First-principles data

At the DFT (r2SCAN) level, GdPt (space group Pnma) shows a formation energy of -1.29 eV per atom. As measured, GdPt (Pnma) has a formation enthalpy of -218.6 kJ/mol (powder, direct synthesis calorimetry). According to revTPSS, Cs2CO3 (space group P21/c) has a formation energy of -1.74 eV per atom. Measurements on it find a formation enthalpy of -271.88 kcal/mol, or -1.965 eV/atom (298 K).